{"formula": "Sb2OS2", "sg": "C2/m", "xc": "optB88-vdW", "conduction-band effective mass [m₀]": 0.38}
{"formula": "GeSi5P2N6", "sg": "Pm", "xc": "PET-OMat-S (machine-learned potential)", "Debye temperature from elastic constants [K]": 655.8}
{"formula": "Li4SeS", "sg": "P4/mmm", "xc": "WC", "energy of mixing ΔE_mix (reference states: Li2S and Li2Se, both in space group Fm-3m) [meV per atom]": 5.965}
{"formula": "C", "sg": "Fd-3m", "xc": "HSE06@PBE", "calculated band gap [eV]": 5.25, "experiment": "band gap = 5.45 eV (diamond, 298 K)"}
{"formula": "Pb4Sn2SeSTe4", "sg": "Cm", "xc": "DFT-PBE", "remark": "doubtful: it includes the strain energy of another functional's geometry", "energy of mixing ΔE_mix (reference states: Pb2SnSeTe2 and Pb2SnSTe2, both in space group Cm) [meV per atom]": 0.660}
{"formula": "TaWMo2Se8", "sg": "P3m1, No. 156", "case": "bismuth-for-selenium substitution (site 5 of 8), 1 in 24", "xc": "PBE+D3(BJ)", "a-axis lattice constant [Å]": 3.290, "c [Å]": 25.97, "⟨dNN⟩ (dopant site, 3-fold coordination) [Å]": 3.025, "change in average atomic volume [%]": 0.656}
{"formula": "2H-WSe2", "xc": "PBE+D3(BJ)", "a-axis lattice constant [Å]": 3.279, "c [Å]": 12.79, "experiment": "a = 3.29, c = 12.97 Å (diffraction)"}
{"formula": "Heusler MnNi2Al", "xc": "DFT-PBEsol", "average volume per atom [Å³/atom]": 11.7}
{"formula": "Hf4NbC5", "sg": "I4/mmm, No. 139", "case": "(110) surface plane, 4.6 Å film", "xc": "DFT-r2SCAN", "electronic density of states near the Fermi level (within about 0.2 eV) [states/eV per atom]": 0.220}
{"formula": "ZnO", "case": "(10-10) surface plane, 5.7 Å film", "xc": "DFT (LDA)", "surface energy [J/m^2]": 1.09}
{"formula": "InAlN2", "sg": "R3m", "case": "C substituting for N (next to 1 Al and 3 In), 1 in 14", "xc": "DFT-r2SCAN", "total magnetic moment per cell [Bohr magnetons]": 0.997, "maximum spin magnetic moment on a single atom [Bohr magnetons]": 0.250}
{"formula": "GaVC2", "sg": "P63mc, No. 186", "case": "(11-20) surface plane, 4.9 Å film", "xc": "DFT-PBEsol", "conduction band minimum below the vacuum level [eV]": 4.18}